Simulation summary

At the GGA-PBE level, CGe6Sn (space group Pm, monoclinic) shows a volume of 22 Å³ per atom.
According to revPBE, CuAu-ordered copper indium ditelluride (space group P-4m2, tetragonal) (remark: without LO-TO splitting) has a top zone-centre optical mode of 164 cm-1.
According to LDA, CuMg2O4Zn (space group P4/mmm, tetragonal) has a volume of 9 Å³ per atom.
At the GGA-PBEsol level, a two-dimensional structure of titanous chloride (TiCl3) shows a work function of 5.1 eV.
At the PET-MAD-S 1.6 (machine-learned potential) level, RbLiS (space group P4/nmm) shows a volume of 24 Å³ per atom. When RbLiS (P4/nmm) is measured, the volume is 23.67 Å³/atom (diffraction).
At the revPBE+D3(BJ)+SOC level, CGeSi2 (space group Pmn2_1, orthorhombic) ((001)-plane biaxial strain: +1.5%) shows a density of electronic states g(E) within roughly 0.2 eV on either side of the Fermi level of 0.118 states/eV per atom.
According to Stillinger-Weber (force field), ordered HgS0.6Se0.2Te0.2 (space group R3m, rhombohedral) has a frequency of the lowest Γ-point optical mode (negative values denote imaginary frequencies) of 26.57 cm-1.
According to HSE06@PBE, anhydrous magnesium sulfate (MgSO4) (space group Cmcm, orthorhombic) (under +5.4% shear between [010] and [100]) has a calculated minimum direct band gap of 7.509 eV.
At the r²SCAN level, ordered BiSeI0.5Cl0.5 (space group Pmn2_1, orthorhombic) shows a calculated energy band gap of 1.8 eV.
According to LDA, magnesium monosulfide (MgS) (space group P6_3mc, hexagonal) has a frequency of the lowest Γ-point optical mode (negative values denote imaginary frequencies) of 60.09 cm-1.
According to r²SCAN, Al2BiLaO6 (space group P-3m1, trigonal) has a formation energy per atom of -2.7 eV/atom.
At the optB88-vdW level, AlB2-type yttrium diboride shows a calculated energy band gap of 0.0 eV. Experimentally, it has a band gap of 0 eV (metallic, no gap).
According to GW (G0W0@PBE), ordered SnZr0.5Ti0.5O3 (space group P4mm, tetragonal) (in the Pb2ZrTiO6 lattice) has a calculated energy band gap of 2.2 eV.
According to MACE-MPA-0 (machine-learned potential), MnW3 (space group Pm-3n, cubic) has a formation energy per atom of 0.1 eV/atom.
At the PBE+D4+SOC level, ordered Cd0.5Zn0.5S (space group P-4m2, tetragonal) (remark: without LO-TO splitting) shows a top zone-centre optical mode of 306 cm-1.
According to HSE06@PBE, lanthanum yttriate (LaYO3) (space group P3m1, trigonal) has a calculated minimum direct band gap of 6.224 eV.
At the GGA-PBEsol level, NbNi6V (space group C2/m, monoclinic) (uniaxially strained by +1% along [001]) shows a density of electronic states g(E) within roughly 0.2 eV on either side of the Fermi level of 0.532 states/eV per atom, a strain energy E_s of 0.591 meV per atom and an axial stress under uniaxial loading (tensile positive) of 1.721 GPa.
At the GGA-PBEsol level, HfNbO6Pb2 (space group Fm-3m, cubic) shows a calculated density of 9.605 g cm⁻³, a mean NN distance of 2.187 Å, an a-axis lattice constant of 8.146 Å and a mean Nb-site bond distance (CN = 6) of 2.006 Å.
At the PW91 level, Ag3V (space group Pm-3m, cubic) (uniaxially strained by -1% along [111]) shows a calculated energy band gap of 0.0 eV.
At the GGA-PBEsol level, ordered In1.5Al0.5O3 (space group R32, rhombohedral) (ordering with R3 symmetry, 38% of pairs unlike) shows an energy measured from that of the R3 ordering with an unlike-pair fraction of 50% of 3.914 meV per atom.
At the GGA-PBE level, cubic KBH4 (space group F-43m) (+2% uniaxial strain along [110], other dimensions held) shows a calculated minimum direct band gap of 6.349 eV.
At the PBE+D3(BJ) level, AlInO3 (space group R3c, rhombohedral) shows a calculated energy band gap of 2.5 eV.
At the EAM (force field) level, ZrCu (space group Pm-3m) (+1.5% biaxial strain in the (001) plane, other dimensions held) shows a strain energy E_s of 5.101 meV per atom and a mean biaxial stress (tension positive) of 3.167 GPa.
At the PET-OMat-S (machine-learned potential) level, L10 NiPt shows a volume of 13 Å³ per atom.
At the GGA-PBEsol level, Pb2ZrTiO6 (space group P4mm) (-1.2% biaxial strain in the (110) plane) shows an a-axis lattice constant of 3.986 Å, a cell length c of 8.326 Å, a calculated density of 8.156 g cm⁻³, a mean NN distance of 2.066 Å, a minimum first-shell distance around Zr of 1.976 Å and a longest Zr bond length in the first coordination shell of 2.043 Å.
At the PW91 level, NbScSi2 (space group Pmc2_1, orthorhombic) (biaxially strained by -1.5% in the (001) plane, cell otherwise fixed) shows a density of electronic states g(E) within roughly 0.2 eV on either side of the Fermi level of 0.257 states/eV per atom.
At the r²SCAN level, ordered Hg0.5Zn0.5S (space group P3m1, trigonal) (under 1 GPa) shows a hole conductivity effective mass (directional harmonic mean) of 0.311 m_0.
According to GGA-PBEsol, cobalt(II,III) sulfide (Co3S4) (space group Fd-3m, cubic) (uniaxially strained by +0.75% along [001]) has a volume of 14 Å³ per atom. Experimentally, unstrained Co3S4 (Fd-3m) has a volume of 14.91 Å³/atom (diffraction).
According to GGA-PBE, CuNiV6 (space group Pm-3, cubic) has a calculated energy band gap of 0.0 eV.
According to GGA-PBEsol, ordered Sn0.5Si0.5O2 (space group F-43m, cubic) has a frequency of the lowest Γ-point optical mode (negative values denote imaginary frequencies) of -117.5 cm-1, an average high-frequency dielectric constant of 2.234, a static refractive index n(0) averaged over directions of 1.495 and a n_e − n_o of 0.000.
According to optB86b-vdW, FeCo2Pt (space group P2/m) has a formation energy per atom of 0.0 eV/atom.
According to B3LYP, indium orthovanadate (InVO4) (space group I4_1/a, tetragonal) (in the YVO4 lattice) has a calculated energy band gap of 3.3 eV.